First-principles data

r2SCAN+U predicts that Ca₂CrWO₆ (P1̄) has a calculated density of 5.98 g/cm^3 and a decomposition energy ΔEd (compound minus competing phases) of 41 meV atom⁻¹. DFT-HSE06 gives BaPbTi₂O₆ (I4mm) a computed Eg (direct) of 3.65 eV. DFT-r2SCAN predicts that CeAsS (P4/nmm) has a calculated density of 6.08 g/cm^3, a decomposition energy ΔEd (compound minus competing phases) of 8 meV atom⁻¹, an E_coh of 5.09 eV per atom and an electronic density of states at the Fermi level N(EF) of 0.65 per eV per atom. r2SCAN+U predicts that ZnFe4F14 (C2) has a cell volume per atom of 14.5 A^3/atom. DFT-HSE06 gives LiCrO3F (P63mc) a computed VBM–CBM gap of 3.83 eV. DFT-HSE06 predicts that PN₂H (P2₁2₁2₁) has a computed Eg (direct) of 6.28 eV. DFT-HSE06 gives CsLu₂O₃(OH) (I4mm) a computed Eg (direct) of 4.18 eV. PBEsol+U+V gives CoO (P6₃/mmc) (element: Co) an average U value from linear response theory of 6.94 eV, an average intersite interaction V with the ligands from linear-response theory of 0.62 eV and a d character of the VBM (PBEsol+U+V) of 23 %. DFT-HSE06 predicts that Ca(BH₄)₂ (P4̄n2) has a computed Eg (direct) of 7.24 eV, a calculated density of 0.92 g/cm^3 and a decomposition energy ΔEd (compound minus competing phases) of 24 meV atom⁻¹. When Ca(BH4)2 (phase not stated) is measured, the density is 1.069 g/cm³. DFT-r2SCAN gives La₂Cu₂O₅ (C2/c) a calculated density of 6.75 g/cm^3, a decomposition energy ΔEd (compound minus competing phases) of 53 meV atom⁻¹ and an E_coh of 5.66 eV per atom. DFT-r2SCAN gives YNi₄Si₂ (I4/mcm) a calculated density of 6.81 g/cm^3, a decomposition energy ΔEd (compound minus competing phases) of 81 meV atom⁻¹, an E_coh of 5.19 eV per atom and an electronic density of states at the Fermi level N(EF) of 0.54 per eV per atom. r2SCAN+U fit to orders predicts that Ba₂Mn₂O₅ (Cmcm) (transition: Néel) has a Curie-Weiss temperature from energy mapping of -845 K, a magnon bandwidth W from a fit to the energies of magnetic configurations of 104 meV and a spin-wave speed c from a spin model fitted to the energies of magnetic orderings of 35.8 km/s. DFT-HSE06 gives LuOF (Pca2₁) a computed Eg (direct) of 6.47 eV. DFT-r2SCAN predicts that Sr3Rh2O7 (I4/mmm) (remark: the magnetic order is undecided) has a largest site-resolved magnetic moment of 0.58 μB, a net magnetization of 0.16 T, an absolute value of the spin polarization at EF of 91 % and an E(lowest non-FM order) − E(FM) of 0.0 meV per magnetic atom. DFT-r2SCAN gives FeSeI (I2₁2₁2₁) a calculated density of 4.48 g/cm^3 and an E_coh of 3.09 eV per atom. DFT-r2SCAN gives LiHf₂AsS₃ (P1̄) a formation energy per atom of -1.53 eV per atom. DFT-r2SCAN gives LuWO4 (P-1) a net magnetic moment μ of 0.00 μ_B/atom. r2SCAN+D4 gives tetragonal WO₃ (P4/ncc) a cell volume per atom of 13.4 A^3/atom. When it is measured, the volume is 13.74 Å³/atom (diffraction). DFT-HSE06 gives RbLiSc2S4 (R-3m) a computed VBM–CBM gap of 2.63 eV. DFT-r2SCAN gives ScPd₆Al (Fm3̄m) a compression modulus of 171 GPa. DFT-HSE06 predicts that MgBe₂BP₂O₈(PO₄) (C2) has a formation energy per atom of -2.58 eV per atom. r2SCAN+rVV10 predicts that Sr₂OI₃ (C2/m) has a cell volume per atom of 34.9 A^3/atom. r2SCAN+rVV10 gives CsCuWSe₄ (P4/n) a cell volume per atom of 28.8 A^3/atom. r2SCAN+U predicts that LiCu2CoO4 (P2/m) has a computed VBM–CBM gap of 0.00 eV.